First-principles data

According to PBEsol, Sc₆Al₂CN (space group Fm3̄m) (ε = +2.4% along [111], all other strain components zero) has a mean density of states in a window of roughly ±0.2 eV centred on EF of 0.340 states/eV per atom, an energy relative to the unstrained structure of 6.801 meV/atom and an applied uniaxial stress (σ > 0 for tension) of 5.144 GPa.
According to HSE06, the Hf-Sc-Zn compound Hf₃Sc₂Zn (space group P4/mmm) has an elastic stiffness coefficient c33 of 119.5 GPa, an elastic stiffness coefficient c44 of 55.50 GPa, a Hill-averaged Poisson ratio of 0.294, a speed of sound (longitudinal, polycrystalline) of 4.022 km/s, a S-wave velocity of the polycrystalline material of 2.173 km/s and a Debye temperature from elastic constants of 258.4 K.
In the lab, unstrained SiO2 (P42/mnm) shows an optical gap of 8.75 eV (single crystal, 290 K, optical absorption threshold). According to vdW-DF-cx, coesite (silica) ((100) in-plane biaxial strain of -1.2%) has a calculated min. direct gap of 6.172 eV.
According to PBEsol, marcasite iron disulfide (space group Pnnm) ((001) in-plane biaxial strain of +0.75%) has an energy relative to the unstrained structure of 1.600 meV/atom and an average in-plane stress (tensile positive) of 2.769 GPa.
At the PBEsol level, LuTaC2 (space group R-3m) shows a formation energy per atom of -0.7 eV atom⁻¹.
At the r2SCAN level, magnesium zinc selenide (MgZn₂Se₃) (space group Cm) shows a mean electronic dielectric constant ε∞ of 5.570 and a long-wavelength index of refraction (isotropic average) of 2.360.
According to PBEsol, cesium rubidium telluride (CsRbTe) (space group P4/nmm) ((001) in-plane biaxial strain of +3%) has a lowest optical-branch frequency at the BZ center (negative for an imaginary mode) of 38.06 1/cm, a mean electronic dielectric constant ε∞ of 3.570, a long-wavelength index of refraction (isotropic average) of 1.889 and a signed birefringence (nε − nω) of -0.011.
According to LDA, the Ir-Pt compound IrPt (space group R3̄m) has a mean atomic volume of 14 Å³/atom.
In experiments on unstrained Ni2In3 (P-3m1), the volume is 17.65 Å³/atom (diffraction). According to r²SCAN+rVV10, the Ni-In compound Ni₂In₃ (space group P3̄m1) (-0.8% uniaxial strain parallel to [112̄0]) has a mean atomic volume of 17 Å³/atom.
According to r²SCAN+rVV10, the Ti-Ag-Ni-Al compound TiAgNiAl (space group F4̄3m) (constrained to the TiRhNiAl lattice) has a mean density of states in a window of roughly ±0.2 eV centred on EF of 0.477 states/eV per atom, an average Fermi velocity of 3.547 10⁵ m/s and a highest spin moment of any atom of 0.000 μB.
According to SOGGA, barium indium oxide (BaInO₃) (space group Pm3̄m) has a mean atomic volume of 15 Å³/atom.
At the PET-OMAD-S (machine-learned potential) level, lanthanum rhodium hydride (LaRhH₆) (space group R3̄m) (remark: doubtful: it relaxed to a cell whose proportions differ from the given one's by over 8%) shows a lowest optical-branch frequency at the BZ center (negative for an imaginary mode) of -114.2 1/cm.